Calculated properties

Compound & Space group & System & Method & Remark & Result & observed \\
\hline
(100)-oriented monoclinic Nb₄Ta₂C₃ surface & C2/m & 8.1 Å thick film & DFT (r2SCAN) & - & surface energy σ 3.74 J m-2 & - \\
(101̄0)-oriented NiAs-type PtBi surface & - & 3.8 Å thick film & DFT-PBEsol & - & calculated E_gap 0.00 eV & bulk PtBi (B8_1, P63/mmc): band gap = 0 eV (a metal, no gap) \\
Ta3NbO10 & Pm & - & DFT-PBE & - & Hill-averaged shear modulus GH 22.67 GPa; E_VRH 49.60 GPa; mixing energy relative to Ta₂O₅ and Nb₂O₅ in the Pbam structure 0.768 meV per atom & - \\
orthorhombic ThOs₂B₂ & Fddd & - & DFT (r2SCAN) & - & cell parameter a 6.594 Å; unit-cell parameter b 9.075 Å; unit-cell parameter c 10.13 Å & - \\
rhombohedral CsO₃Cl & R3m & - & DFT-PBE & - & cell parameter a 6.483 Å; mass per unit volume 3.334 g/cc; average nearest-neighbor distance 1.869 Å; average distance from Cs to its 9 nearest neighbors 3.325 Å & a = 6.424, c = 8.254 Å, density = 3.626 g/cm³ (293 K) \\
(010)-oriented monoclinic In₂GaAl₂As₅ surface & Cm & 6.2 Å thick film & HSE06@PBE & - & calculated E_gap 0.95 eV & - \\
orthorhombic NbW₃Se₈ & Pmm2 & neutral niobium-on-tungsten antisite defect (Nb_W) (site 1 of 3), cell size N_atoms = 24 & r2SCAN+rVV10 & - & density of states within about 0.4 eV of the Fermi energy 0.318 states/eV per atom & - \\
rhombohedral Ca₂Pd₃Ge & R3̄m & neutral palladium-on-germanium antisite defect (Pd_Ge), cell size N_atoms = 24 & DFT-PBEsol & - & average outward displacement of the defect's nearest neighbors 0.079 Å; largest displacement of a host atom 0.117 Å & - \\
monoclinic HfPt₂S₅Te & Cm & - & r2SCAN+D3(BJ) & - & volume 21.5 Å³ per atom & - \\
tetragonal LuNi₂Ge₂ & I4/mmm & - & DFT (r2SCAN) & - & density of states within about 0.2 eV of the Fermi energy 0.602 states/eV per atom & - \\
cubic SrSi₂ & P4₃32 & bismuth dopant on a silicon site (Bi_Si), 1 out of 16 & DFT (r2SCAN) & doubtful: it includes the strain energy of another functional's geometry & substitution energy E_sub 0.86 eV & - \\
trigonal Hf₂SSe₂Te & P3m1 & neutral selenium-on-tellurium antisite defect (Se_Te), cell size N_atoms = 24 & PBE+D3(BJ) & - & average outward displacement of the defect's nearest neighbors -0.042 Å; largest displacement of a host atom 0.042 Å & - \\
(010)-oriented orthorhombic TaNbAsP surface & Imm2 & 8.5 Å thick film & DFT-PBE & - & surface energy σ 2.52 J m-2 & - \\
(112̄0)-oriented trigonal InAl₂NP₂ surface & P3m1 & 5.6 Å thick film & DFT (LDA) & - & ionization potential (IP) 5.21 eV & - \\
tetragonal VTaC₂ & P4/mmm & - & DFT-PBE & without LO-TO splitting & highest-frequency Γ mode without LO–TO splitting 674 cm^-1 & - \\
tetragonal Ag₃Na₅O₄ & I4/mmm & - & PBE+D3 & - & calculated largest Eg near the Fermi energy 0.344 eV; calculated electronic gap between occupied and empty levels 0.344 eV & - \\
calcite-type CrBO₃ & - & - & DFT-PBEsol & - & maximum site-projected spin moment 2.832 μ_B & - \\
A-La₂O₃ & - & - & DFT-PBEsol & - & cell parameter a 3.905 Å; unit-cell parameter c 6.036 Å; mass per unit volume 6.789 g/cc; average nearest-neighbor distance 2.418 Å; minimum interatomic distance 2.348 Å & a = 3.937, c = 6.13 Å (hexagonal), density = 6.51 g/cm³ (approximate) \\
(112̄0)-oriented rhombohedral BiAlO₃ surface & - & 8.0 Å thick film & DFT-PBEsol & - & average nearest-neighbor distance 1.929 Å; distance between the top and bottom atomic planes of the slab 7.395 Å; minimum interatomic distance 1.785 Å & - \\
2H-WTe2 & P63/mmc & sheet, 1 layer & DFT (LDA) & - & energy of cleavage 0.24 J m-2 & - \\
(001)-oriented C49 ZrSi₂ surface & - & 7.3 Å thick film & DFT-PBE & - & vacuum work function 4.04 eV & ZrSi2 (Cmcm): work function = 3.95 eV \\
CdSnO3 & C2/m & - & DFT-PBE & - & lowest zone-center optical phonon frequency (negative if imaginary) 67.06 cm^-1 & - \\
rhombohedral Nb₂WCo₉ & R3m & - & RPBE & - & density of states within about 0.4 eV of the Fermi energy 0.936 states/eV per atom & - \\
orthorhombic TiVGe₄ & F222 & neutral titanium monovacancy (v_Ti), cell size N_atoms = 36 & DFT (r2SCAN) & - & density of states within about 0.4 eV of the Fermi energy 0.427 states/eV per atom & - \\
(100)-oriented tetragonal MoGeSi surface & I4mm & 9.8 Å thick film & WC & - & density of states within about 0.2 eV of the Fermi energy 0.564 states/eV per atom & - \\
(110)-oriented alpha-Sn surface & - & 4.7-Å-thick slab passivated with hydrogen & r2SCAN+rVV10 & - & calculated E_gap 1.49 eV & bulk Sn (Fd-3m): band gap = 0 eV (at an unstated temperature) \\
Hf₃TaS₃Se₅ & - & chlorine dopant on a sulfur site (Cl_S) (site 3 of 3) in a sheet, Cl doping level: 11.1% & DFT-PBE & doubtful: the cells may differ in a second way, such as a distortion that only some of them made, so their differences needn't come from the stated change & density of states within about 0.4 eV of the Fermi energy 0.254 states/eV per atom & - \\
ScBiSb2Te6 & Pm & sheet, 2 layers & PBE+D3(BJ) & - & effective mass of electrons 0.27 m0 & - \\
cubic Sr2NiWO6 & Fm-3m & - & DFT (r2SCAN) & - & mass per unit volume 6.936 g/cc; average nearest-neighbor distance 2.105 Å; cell parameter a 7.894 Å; average distance from Sr to its 12 nearest neighbors 2.792 Å & Sr2NiWO6 (tetragonal double perovskite, I4/m): density = 6.97 g/cm³ (powder, nanostructure, 292 K, X-ray density, nanocrystalline, 49 nm crystallites, XRD Rietveld refinement) \\
monoclinic Sn₂GeSi₂₁ & Cm & - & DFT-PBEsol & - & mixing energy relative to SnSi₇ and GeSi₇ in the Cm structure -2.020 meV per atom & - \\
hexagonal InTe & P6₃/mmc & freestanding sheet, 3 layers thick & DFT (LDA) & - & CBM depth below vacuum 4.16 eV & - \\
HfTiO4 & I-4m2 & (100) surface, 5.9 Å film & DFT-PBE & - & ionization potential (IP) 6.63 eV & - \\